Q: What does r²SCAN give for Dy2Rh6B in Fm-3m (remark: 4f levels left out)?
A: The computed band gap is 0.00 eV.

Task: estimate the r2SCANh result for Zn15SnGe16As8P24 in P1 (no spin).
Answer: computed band gap 0.70 eV

Q: What does HSE give for Zn4TeSe2S in I-42m?
A: The computed band gap is 2.41 eV.

Task: estimate the r2SCAN+rVV10 result for InAsTe₃ in P2₁/m, monoclinic.
Answer: computed band gap 0.00 eV

Q: What does HSE give for Ir₂Y₅O₁₂ in C2/m, monoclinic?
A: The computed band gap is 0.73 eV.

Q: What does G0W0 with spin-orbit coupling give for ZnMg₂As₂ in P3m1, trigonal?
A: The computed band gap is 1.33 eV.

Task: estimate the r²SCAN result for Ni₂₁La₂B₆ in Fm3̄m, cubic.
Answer: computed band gap 0.00 eV

Q: What does HSE give for Cs2AgBiF6 in Fm-3m?
A: The computed band gap is 4.30 eV.

Task: estimate the HSE result for Sc2InSe4 in C2/m.
Answer: computed band gap 2.00 eV

Task: estimate the HSE result for NbRhO₄ in I4₁md, tetragonal.
Answer: computed band gap 2.51 eV

Task: estimate the HSEsol result for CuNaO₂ in C2/m, monoclinic.
Answer: computed band gap 2.57 eV

Q: What does r2SCAN+rVV10 give for EuCa₃O₄ in R3̄m, rhombohedral?
A: The computed band gap is 0.00 eV.

Q: What does r²SCAN give for Ni₇Y₃Ge₄ in Immm, orthorhombic?
A: The computed band gap is 0.00 eV.

Task: estimate the r²SCAN result for Rh₃Ru in Pm3̄m, cubic.
Answer: computed band gap 0.00 eV

Q: What does HSE give for CsBrO₄ in I4₁/amd, tetragonal?
A: The computed band gap is 5.60 eV.

Task: estimate the revTPSS result for V₄C₃ in Cmmm, orthorhombic.
Answer: computed band gap 0.00 eV

Q: What does r²SCAN give for B2 HgCe?
A: The computed band gap is 0.00 eV.

Task: estimate the r²SCAN result for NdDyC4 in C2/m (remark: 4f levels left out).
Answer: computed band gap 0.00 eV

Task: estimate the HSE result for CdCu₂SiSeS₃ in Cm, monoclinic.
Answer: computed band gap 2.11 eV

Q: What does r2SCAN+rVV10 give for Ru₃MoY₂ in R3̄m, rhombohedral?
A: The computed band gap is 0.00 eV.

Task: estimate the r²SCAN result for AgHf in Cmcm, orthorhombic.
Answer: computed band gap 0.00 eV

Q: What does HSEsol give for InAl2Sb3 in Cc?
A: The computed band gap is 1.62 eV.

Q: What does GW (G0W0@r2SCAN) give for ordered GeSe₀.₇₅S₀.₂₅ in Pmn2₁, orthorhombic (start: r²SCAN)?
A: The computed band gap is 1.15 eV.
Measurements on GeSe0.75S0.25 (alloy, Pnma) find a band gap of 1.27 eV (nanostructure, diffuse reflectance).

Task: estimate the HSE06+D3 result for cinnabar CdTe in P3₁21, trigonal.
Answer: computed band gap 1.06 eV
As measured, CdTe (zinc blende, F-43m) has a band gap of 1.5 eV.